When rhombohedral MoW (R-3m) is calculated with PET-MAD-S 1.6 (machine-learned potential), the B0 is 216 GPa. We ran PBE on NiPd (R-3m) and found that its net magnetic moment μ is 0.51 μB per atom. We ran PBE+U on monoclinic Ag2Ni2F7 (C2/m) and found that its volume per atom is 13.1 A^3/atom. We ran r²SCAN0 on tetragonal AlSc2InN4 (P-4m2) (+0.75% biaxial strain parallel to (001)) (remark: doubtful: the k-points may have missed a band edge, or a crossing of bands) and found that its computed bandgap is 3.97 eV. We ran PET-OMat-S (machine-learned potential) on orthorhombic Al2RhTi (Pmc2_1) and found that its E_form is -0.61 eV/atom. When cubic AlTi3N (Pm-3m) is calculated with HSE03, the computed bandgap is 0.00 eV. We ran MACE-MPA-0 (machine-learned potential) on rhombohedral MoCrN2 (R-3m) (remark: not the ground state; doubtful: it relaxed to a cell whose proportions differ from the given one's by over 8%) and found that its lowest zone-center optical phonon frequency (negative if imaginary) is -77.76 cm^-1. We ran r2SCAN on cubic TiCaO3 (Pm-3m) (+2% biaxial strain parallel to (001)) and found that its volume per atom is 11.8 A^3/atom. In the lab, unstrained TiCaO3 (Pnma) shows a volume of 11.17 Å³/atom (diffraction). We ran PBEsol on hexagonal Pb2Ru3La (P6/mmm) (under 3 GPa) and found that its relative change in volume ΔV/V0 is -2.085 %. We ran PBE on trigonal Al2PAs (P3m1) and found that its lowest zone-center optical phonon frequency (negative if imaginary) is 87.57 cm^-1, its orientationally averaged electronic relative permittivity εr,∞ is 8.813 and its static refractive index n(0) averaged over directions is 2.969. We ran r²SCAN+rVV10 on orthorhombic CoPtFe2 (Pmmm) (remark: doubtful: it includes the strain energy of another functional's geometry) and found that its E_form is -0.16 eV/atom. We ran PBE+D3(BJ) on Bi2Te3-type In2Te3 (R-3m) (with the lattice vectors of Sb2Te3) and found that its mean nearest-neighbor separation is 2.961 Å and its In-site bond length averaged over the 6 nearest neighbours is 3.037 Å. We ran PBEsol on a sheet of Li3ScGa2S6 and found that its computed lowest direct bandgap is 2.526 eV. We ran PBE+U on Cs3Fe2ZnF9 (P63/mmc) and found that its volume per atom is 16.8 A^3/atom. When trigonal Cd3HgS2Se2 (P3m1) (+2% biaxial strain parallel to (0001)) is calculated with PBEsol, the volume per atom is 27.2 A^3/atom. We ran PBE on cubic SnBaN3 (Pm-3m) (under 3 GPa) and found that its D(E) averaged from about 0.2 eV below to about 0.2 eV above EF is 1.153 states/eV per atom. When tetragonal Pb2VSr (I4/mmm) is calculated with optB88-vdW, the D(E) averaged from about 0.2 eV below to about 0.2 eV above EF is 0.954 states/eV per atom. When orthorhombic ZnMgF4 (Cmmm) is calculated with PBE+D3, the computed lowest direct bandgap is 4.747 eV. We ran r2SCAN on a two-dimensional (2D) nanosheet of GaS and found that its lowest zone-center optical phonon frequency (negative if imaginary) is 72.67 cm^-1. We ran PBEsol on a two-dimensional (2D) nanosheet of SnVSe4 (in-plane uniaxial ε = +0.5%, ⊥ shortest lattice translation) (remark: doubtful) and found that its spin polarization near the Fermi level is 49.43 % and its maximum spin magnetic moment on a single atom is 0.830 Bohr magnetons. When tetragonal Al2GaP3 (I-4m2) is calculated with PET-OMAD-S (machine-learned potential), the volume per atom is 20.3 A^3/atom. When orthorhombic TiHf3O8 (C222) is calculated with PBEsol (remark: doubtful), the mh* (harmonic average over directions) is 2.818 m₀. When orthorhombic AsTaS4 (Cmmm) is calculated with PBEsol, the D(E) averaged from about 0.2 eV below to about 0.2 eV above EF is 0.240 states/eV per atom. When a two-dimensional (2D) nanosheet of YCl3 is calculated with rSCAN, the electron affinity is 3.13 eV.